Calculated properties

Calculations on ZnCN2 (zinc carbodiimide) (C2/m) with PBEsol yield a computed Eg of 2.00 eV. In the lab, ZnCN2 (I-42d) shows a band gap of 4.32 eV (indirect gap).
Calculations on Tl2MoCl6 (Fm-3m) with HSE06 yield a magnetic moment of 0.22 Bohr magnetons per atom.
Calculations on hcp elemental iron with PBEsol yield a bulk modulus K of 328 GPa. When Fe (cubic) is measured, the bulk modulus is 173.1 GPa.
With HSE06, we obtain for Mn6Se4TeS (Cm) a largest atomic spin magnetic moment of 4.628 Bohr magnetons.
With r2SCAN, we obtain for LuNbO4 (lutetium orthoniobate) (P4/nbm) a static dielectric constant ε0 of 22.0. Measurements on LuNbO4 (C2/c) find a static permittivity of 17.4 (ceramic, microwave frequency (GHz)).
Calculations on MgFe2O3 (Immm) with PBEsol+SOC yield a magnetic moment of 1.33 Bohr magnetons per atom.
Calculations on Si2STe3 (Cm) with HSE06+D3(BJ) yield an average electron effective mass of 0.41 m₀.
Calculations on Ni2In3 (P-3m1) (under biaxial strain of -1% in the (11-20) plane) with r2SCAN+rVV10 yield an average DOS within approximately ±0.2 eV of the Fermi level of 0.311 states/eV per atom, an elastic strain energy of 2.331 meV/atom and a ⟨σ∥⟩ (tension positive) of -2.136 GPa.
Calculations on GaAl3As3Sb (Cm) with mTASK yield a directional harmonic mean hole mass ⟨1/mh*⟩⁻¹ of 0.243 m₀.
With rVV10, we obtain for ClF (chlorine monofluoride) (P2_1/c) a mean atomic volume of 18.0 A^3/atom.
Calculations on Sr5Mg (P-62m) (at the lattice parameters of Ca5Mg) with HISS+SOC yield a computed Eg of 0.00 eV.
With HSE06+BSE, we obtain for BeZnS2 (P-4m2) (+3% uniaxial strain along [001], other dimensions held) an index of refraction at 589 nm (excitons included) of 2.581.